DFT results

formula  symmetry  system  lab value  functional  remark  result
Fe1 Ir2 Mg1  P4/mmm  -  -  PBEsol+DMFT  -  largest screened d-shell local moment in the paramagnetic phase 1.338 μ_B; highest instantaneous on-site magnetic moment of the d electrons 2.163 μ_B
Al3 Zr2  Fdd2  -  formation enthalpy = -298 kJ/mol, or -0.6177 eV/atom (orthorhombic Al3Zr2 type (oF40), 298 K, solution calorimetry in liquid Al)  PET-OMat-S (machine-learned potential)  -  heat of formation -0.53 eV atom⁻¹
Hf1 Rh2 Y2  P4/mbm  -  -  MACE-MPA-0 (machine-learned potential)  -  heat of formation -0.67 eV atom⁻¹
Ca2ZrO4  Pbam  (010) surface, 4.9 Å film  -  r2SCAN  -  E_surf 1.32 J m⁻²
Au8 Cu2 Mn1  C2/m  -  -  vdW-DF2  -  net magnetization 0.36 μB per atom
Ba1 Ga5 Sc4  P4/mmm  -  -  PBEsol  -  calculated energy band gap 0.00 eV
TiW  R3  Nb substituting for Ti (12-fold site), 1 in 16  -  PBEsol  -  near-Fermi-level density of states (DOS, window half-width ≈ 0.4 eV) 1.081 states/eV per atom
ordered HfS1.6Se0.4  P3m1  -  HfS1.6Se0.4 (alloy, P-3m1): band gap = 1.73 eV (300 K, optical absorption edge)  LDA  -  calculated largest Eg near the Fermi energy 0.487 eV; calculated HOMO-LUMO gap 0.487 eV
ordered Hg0.25Zn0.75S0.5Se0.5  P3m1  neutral selenium antisite on the sulfur site (site 2 of 4), 48-atom cell, from the pure elements  -  PET-OMat-S (machine-learned potential)  -  formation enthalpy 0.14 eV
F1 Pu1 S1  P4/nmm  -  -  PBEsol  -  length of lattice vector a 4.366 angstrom; c lattice constant 6.027 angstrom; density 8.531 g/cm³; nearest-neighbor distance averaged over all atoms 2.642 angstrom; average distance between S and its 4 nearest neighbours 2.684 angstrom
Te4 Zr5  I4/m  titanium replacing zirconium (7-fold site), 1 in 15  -  HSE06  doubtful: it includes the strain energy of another functional's geometry  substitution energy E_sub 0.60 eV
Ga2 Mg1 S1 Se1 Te2  P1  -  -  r2SCAN  -  bulk modulus K 35 GPa
(11-20)-oriented I1 Na1 O6 Pd1 surface  P312  5.1 Å film  -  r2SCAN  -  nearest-neighbor distance averaged over all atoms 1.870 angstrom; film thickness measured between the outermost atomic centers 4.810 angstrom; separation of the closest pair of atoms 1.771 angstrom
Ag1 F4 K1  I4/mcm  cadmium replacing silver, 1 in 4  -  HSE06  doubtful: two programs disagree under PBEsol  ⟨d⟩ from the doped site to its 4 NNs 2.008 angstrom
Mg2 O7 Ta2  P-1  -  -  MACE-MPA-0 (machine-learned potential)  without LO-TO splitting  highest Γ-point phonon frequency 838 1/cm
La3Pd2CuIn3  P-62m  (10-10) surface, 13.2 Å film  -  r2SCAN  -  calculated energy band gap 0.00 eV